Q: What does HSE give for monoclinic Au3InO6 (C2/m, monoclinic)?
A: The calculated minimum direct band gap is 1.72 eV.

Q: What does HSE give for tetragonal thorium germanate (I4_1/amd, tetragonal)?
A: The calculated minimum direct band gap is 6.01 eV and the crystallographic density D_x is 7.13 g/cm3.
When it is measured, the density is 7.08 g/cm³ (zircon (β), directly measured density).

Q: What does HSE give for eulytite (bismuth orthosilicate)?
A: The calculated minimum direct band gap is 5.46 eV, the calculated fundamental gap including spin–orbit effects is 4.82 eV, the crystallographic density D_x is 6.65 g/cm3 and the decomposition energy (negative if stable) is -32 meV atom⁻¹.
When Bi4Si3O12 (I-43d) is measured, the optical gap is 4.35 eV (single crystal, transmission cut-off wavelength) and the density is 6.6 g/cm³ (eulytite).

Task: estimate the HSE result for Sc3O4F (Cmc21).
Answer: calculated minimum direct band gap 6.56 eV

Q: What does HSE give for tetragonal Y2BeAl2O7 (P-42_1m, tetragonal)?
A: The calculated minimum direct band gap is 6.08 eV.

Task: estimate the HSE06+D3 result for InNHF (Pmn21).
Answer: calculated minimum direct band gap 2.38 eV and crystallographic density D_x 5.59 g/cm3

Q: What does HSE give for monoclinic Al4Ge3O12 (C2/c, monoclinic)?
A: The calculated minimum direct band gap is 5.48 eV.

Task: estimate the HSE result for monoclinic Th2MoO4(AsO4)2 (C2/c, monoclinic).
Answer: calculated minimum direct band gap 5.23 eV

Task: estimate the HSE result for triclinic Cd3Zn4Al4Se12 (P1, triclinic).
Answer: calculated minimum direct band gap 2.84 eV

Task: estimate the HSE result for tetragonal Cs5AgI4 (P4/m, tetragonal).
Answer: calculated minimum direct band gap 2.08 eV and calculated fundamental gap including spin–orbit effects 1.93 eV

Task: estimate the HSE result for SrBi6O4(PO4)4 (P-1).
Answer: calculated minimum direct band gap 5.01 eV and calculated fundamental gap including spin–orbit effects 4.39 eV

Q: What does HSE give for trigonal ordered Mg0.5Cd0.5Te (P-3m1, trigonal)?
A: The calculated minimum direct band gap is 2.00 eV and the calculated fundamental gap including spin–orbit effects is 0.34 eV.

Q: What does HSE give for orthorhombic CaLaAlSiN4 (Pca2_1, orthorhombic)?
A: The calculated minimum direct band gap is 3.66 eV, the calculated fundamental gap including spin–orbit effects is 3.65 eV, the crystallographic density D_x is 4.60 g/cm3 and the decomposition energy (negative if stable) is 96 meV atom⁻¹.

Q: What does HSE give for triclinic KNaSbAsF10 (P-1, triclinic)?
A: The calculated minimum direct band gap is 4.89 eV and the calculated fundamental gap including spin–orbit effects is 4.90 eV.

Q: What does HSE give for HgCd3Te4 (P-43m)?
A: The calculated minimum direct band gap is 1.12 eV.
In experiments on Cd0.75Hg0.25Te (alloy, F-43m), the optical gap is 1.15 eV (film, electrodeposited as x = 0.72, annealed at 300 C with Hg loss, optical absorption).

Task: estimate the HSE result for LiAgCaZrF8 (C2).
Answer: calculated minimum direct band gap 5.69 eV and crystallographic density D_x 4.23 g/cm3